Simulation summary

DFT (r2SCAN) predicts that CsCl-type CoFe (ε$_{biax}$ = +1.5% in the (110) plane) has a mean atomic volume of 11.7 Å^3/atom. Measurements on unstrained CoFe (Pm-3m) find a volume of 11.66 Å³/atom (diffraction).
vdW-DF3-opt1 gives the magnesium zinc carbide MgZnC [P$\bar{4}$3m, No. 215] a mean atomic volume of 12.1 Å^3/atom.
PET-OMAD-S (machine-learned potential) predicts that ordered Mg$_{0.5}$Hg$_{0.5}$Te [Pmn2$_{1}$, No. 31] has a mean atomic volume of 33.9 Å^3/atom.
hybrid DFT (HSE06) gives HgZnSeTe [P1, No. 1] (P1 configuration, 58% heteroatomic pairs) a mean atomic volume of 29.0 Å^3/atom.
rev-vdW-DF2 gives HfZrS$_{3}$Se [Cm, No. 8] an E$_{f}$ of -1.63 eV/atom.
DFT (r2SCAN) predicts that Mo5Ni4 [I4/mmm] (-2% uniaxial strain along [110]) has a mean atomic volume of 13.3 Å^3/atom.
rev-vdW-DF2 gives Hf6VSb2 [P-62m] a density of states within about 0.2 eV of the Fermi energy of 0.789 states/eV per atom.
GLLB-SC gives wurtzite cadmium telluride [P6$_{3}$mc, No. 186] (+1.6% equibiaxial strain in (10$\bar{1}$0), other strain components zero) a hole effective mass (harmonic mean over directions) of 0.235 mₑ. Experiment gives unstrained CdTe (zincblende, F-43m) a hole mass of 0.63 m_e (300 K).
DFT (PBEsol) predicts that the Co-Pt-Cu compound Co$_{2}$Pt$_{2}$Cu$_{3}$ [C2/m, No. 12] has a shortest Cu–X distance (X in the first shell) of 2.491 angstrom and a maximum first-shell Cu–neighbour separation r$_{max}$ of 2.760 angstrom.
DFT (PBEsol) predicts that the Ru-Co-Ag-Al compound RuCoAg$_{2}$Al$_{6}$ [P3m1, No. 156] has a mean atomic volume of 15.7 Å^3/atom.
DFT (r2SCAN) gives the copper nickel oxide CuNiO$_{2}$ [Pmmm, No. 47] (uniaxially strained by -1% along [010]) a mean atomic volume of 10.1 Å^3/atom.
DFT (LDA) gives IrCo5Al6 [Cmmm] a density of states within about 0.4 eV of the Fermi energy of 0.453 states/eV per atom.
DFT (r2SCAN) predicts that yttrium disulfide [P4$_{2}$/mnm, No. 136] has a density of states within about 0.2 eV of the Fermi energy of 1.237 states/eV per atom.
r2SCAN+rVV10 gives ZrSn2PtS8 [P3m1] (+1% uniaxial strain along [1-100]) a calculated bandgap of 0.87 eV.
PBEsol+D3 predicts that ZnGa$_{2}$Po$_{4}$ [Ama2, No. 40] has a calculated bandgap of 0.00 eV.
rVV10 gives C$_{5}$H$_{9}$Br$_{4}$Hg$_{2}$NO$_{2}$ [P1, No. 1] (remark: doubtful: the cell isn't fully relaxed) a bulk modulus B$_{0}$ of 14 GPa.